First-principles data

According to OFR2, C3Hf4N2Nb (space group R-3m) has a density of states within about 0.2 eV of the Fermi level of 0.220 states/eV per atom.

At the HSE level, AsNb6Sn2 (space group P-62m) shows a density of states within about 0.2 eV of the Fermi level of 0.666 states/eV per atom.

At the TM level, PtCo5Ni4 (space group P3m1) shows a density of states within about 0.2 eV of the Fermi level of 1.064 states/eV per atom, a spin polarisation near the Fermi level of -69.17 % and a largest spin moment on one atom of 1.871 μB.

According to MS-PBEl, CaMnP2Ti (space group I-4m2) has a density of states within about 0.2 eV of the Fermi level of 0.525 states/eV per atom, a spin polarisation near the Fermi level of 2.77 % and a largest spin moment on one atom of 2.819 μB.

At the r2SCAN-L level, RhPt3Pd2 (space group P4/mmm) shows a density of states within about 0.2 eV of the Fermi level of 1.970 states/eV per atom.

In experiments on unstrained CoNi3 (alloy, Fm-3m), the ordered moment is 1.9 μB (for Co, neutron diffuse scattering). According to r2SCAN+rVV10, CoNi3 (space group P-6m2) (+1.5% biaxial strain in the (0001) plane, other dimensions held) has a density of states within about 0.2 eV of the Fermi level of 1.195 states/eV per atom, a mean Fermi velocity of 2.955 10⁵ m/s, a spin polarisation near the Fermi level of -76.16 %, a largest spin moment on one atom of 2.008 μB, an energy relative to the unstrained cell of 8.196 meV/atom and a mean in-plane stress, positive in tension of 7.853 GPa.

According to WC, AlMnPt2 (space group Cmmm) (biaxially strained by +1% in the (010) plane) (remark: not the ground state) has a density of states within about 0.2 eV of the Fermi level of 0.401 states/eV per atom, a mean Fermi velocity of 4.984 10⁵ m/s, a spin polarisation near the Fermi level of -8.36 % and a largest spin moment on one atom of 3.722 μB.

At the AM05 level, beta1-Ni3Si (biaxially strained by -1% in the (110) plane) shows a density of states within about 0.2 eV of the Fermi level of 0.547 states/eV per atom, a mean Fermi velocity of 1.509 10⁵ m/s, an energy relative to the unstrained cell of 2.459 meV/atom and a mean in-plane stress, positive in tension of -4.075 GPa.